According to DFT-PBE, alpha-quartz SiO2 (space group P3121) (remark: without LO-TO splitting) has a highest zone-center phonon frequency of 1138 cm⁻¹. In the lab, SiO2 (P3121) shows a highest zone-centre phonon of 1157 cm⁻¹ (1.5 K, infrared reflectivity fit).
At the PET-OMat-S (machine-learned potential) level, ordered InP0.75As0.25 (space group Cm) (remark: without LO-TO splitting) shows a highest zone-center phonon frequency of 311 cm⁻¹.
According to GFN1-xTB (tight binding), rock-salt TiN (uniaxial strain ε = +1.5% along [111]) (remark: without LO-TO splitting) has a highest zone-center phonon frequency of 278 cm⁻¹.
At the rev-vdW-DF2 level, rock-salt YN (space group Fm-3m) (remark: without LO-TO splitting) shows a highest zone-center phonon frequency of 186 cm⁻¹.
At the DFT-PBE level, ordered In0.25Ga0.75N (space group Pm) (remark: without LO-TO splitting) shows a highest zone-center phonon frequency of 660 cm⁻¹.
According to DFT-PBEsol, CoAl3 (space group Pm-3m) (uniaxial strain ε = +1.5% along [111]) (remark: without LO-TO splitting) has a highest zone-center phonon frequency of 417 cm⁻¹.
At the MACE-MPA-0 (machine-learned potential) level, tetragonal CaO2 (space group I4/mmm) (remark: without LO-TO splitting) shows a highest zone-center phonon frequency of 827 cm⁻¹.
At the LCBOP (force field) level, a freestanding sheet of C (uniaxial Δa/a0 = +1.5%, with a the shortest lattice vector) (remark: without LO-TO splitting) shows a highest zone-center phonon frequency of 1522 cm⁻¹.